Within HSE12s, Al1 La4 S1 Sb1 Se1 in P-1, #2 is found to have a theoretical energy band gap of 0.0 eV.
The (101) surface of Cd1 Co1 O1 S1 in P4/nmm, #129 (10.2 Å thick layer) was studied in GGA-PBEsol, where its theoretical energy band gap equals 0.0 eV.
Within HSE, a (110) film of Y2NiZn (about 10 Å thick, with Cu for the outermost Y) is found to have a theoretical energy band gap of 0.0 eV.
LaTl5Te4 in C2/m was studied in GGA-PBEsol, where its theoretical energy band gap equals 0.6 eV.
Within PBEsol+DMFT, L12 MnNi3 is found to have a theoretical energy band gap of 0.0 eV. As measured, it has a band gap of 0 eV (ordered fcc, metallic, no gap).
Ag1 Co1 Cs2 I6 in P-3m1, #164 was studied in HSE, where its theoretical energy band gap equals 1.7 eV.
The (10-10) surface of Ni5 Pt1 in P-3m1, #164 (6.6 Å thick layer) was studied in HSE, where its theoretical energy band gap equals 0.0 eV.
BaCaCdAs2 in Cmc21 was studied in HISS, where its theoretical energy band gap equals 1.6 eV.
Within r²SCAN, the (110) surface of Al1 Ni1 Sc2 in P4/mmm, #123 (11.3 Å thick layer) is found to have a theoretical energy band gap of 0.0 eV.
Within HSE, the (110) surface of Al3 Cu1 Fe2 in P4/mmm, #123 (6.1 Å thick layer) is found to have a theoretical energy band gap of 0.0 eV.
C1 Pb1 Ti2 in C2/m, #12 was studied in HSE12s, where its theoretical energy band gap equals 0.0 eV.
Within r2SCANh, TaTe4I in P-1 is found to have a theoretical energy band gap of 0.7 eV.
The (11-20) surface of Pb2 S1 Sn1 Te2 in P3m1, #156 (4.4 Å thick layer) was studied in HISS, where its theoretical energy band gap equals 2.0 eV.
A 2D sheet of CdCl2-type CoCl2 (2 monolayers) was studied in HSE, where its theoretical energy band gap equals 4.1 eV. Measurements on CoCl2 (R-3m) find a band gap of 3.9 eV (film, 1 layer, scanning tunnelling spectroscopy at low temperature).
The (010) surface of RhCu5Al6 in Cmmm (6.3 Å film) was studied in HISS, where its theoretical energy band gap equals 0.0 eV.
The (100) surface of α-Mg2C3 (7.9 Å thick layer) was studied in HSE, where its theoretical energy band gap equals 1.4 eV.
Cu1 In1 Se2 in C2, #5 was studied in HISS+SOC, where its theoretical energy band gap equals 1.2 eV. Measurements on Cu1 In1 Se2 (chalcopyrite, I-42d) find a band gap of 1.0 eV (direct).
The (001) surface of LiPoO2Br in P21/m (21.5 Å film) was studied in HSE, where its theoretical energy band gap equals 2.8 eV.
Within HSE, the (010) surface of Al1 In1 Si2 Sr3 in Imm2, #44 (9.5 Å thick layer) is found to have a theoretical energy band gap of 0.0 eV.
Within HISS, Ba3 F8 Ra1 in Pm-3m, #221 is found to have a theoretical energy band gap of 9.3 eV.
Within HSE, the (11-20) surface of Cu3 Ni2 Pt1 in P3m1, #156 (6.5 Å thick layer) is found to have a theoretical energy band gap of 0.0 eV.
Cu2 Ho1 Si2 in I4/mmm, #139 was studied in r²SCAN, where its theoretical energy band gap equals 0.0 eV.
The (100) surface of C4 Hf1 Nb2 V1 in I4/mmm, #139 (11.1 Å thick layer) was studied in GGA-PBEsol, where its theoretical energy band gap equals 0.0 eV.
Within r2SCAN+rVV10, the (100) surface of Co2 Ge2 Zr1 in I4/mmm, #139 (3.8 Å thick layer) is found to have a theoretical energy band gap of 0.0 eV.